Computed values

crystal  symmetry  case  functional  average volume per atom [Å^3/atom]  experiment
ordered PbSe0.25Te0.75  R-3m  -  DFT-PBEsol  32.6  -
zirconium titanium germanide (Zr3Ti2Ge3)  P63/mcm  -  DFT-PBEsol  17.6  -
intermetallic Ag5CuIn2  Pmm2  -  DFT (LDA)  16.6  -
magnesium metasilicate perovskite  -  [100] axis strained uniaxially by +0.75%  DFT-PBEsol  8.2  unstrained MgSiO3 (Pnma): volume 8.13 Å³/atom (diffraction)
RbKCoF5  C2/m  -  PBE+U  16.5  -
2H-copper indium oxide  -  (0001) plane strained biaxially by -3.6%  DFT (LDA)  12.6  unstrained CuInO2 (R-3m): volume 13.60 Å³/atom (diffraction)
iron(III) sulfide  R-3c  (0001) plane strained biaxially by -0.8%  DFT-PBE  13.6  -
scheelite-type lead tungstate  I41/a  -  PET-OMAD-S (machine-learned potential)  14.8  volume 14.91 Å³/atom (diffraction)
KBSe2  Cm  at 5 GPa  PET-OMat-S (machine-learned potential)  22.2  -
intermetallic NbW6  Fmmm  [001] axis strained uniaxially by +1%  PET-OMat-S (machine-learned potential)  16.5  -
TaWCN  P3m1  -  SevenNet-0 (machine-learned potential)  10.9  -
strontium ruthenium tin oxide (Sr2RuSnO6)  I4/m  [001] axis strained uniaxially by -0.8%  SevenNet-0 (machine-learned potential)  13.2  -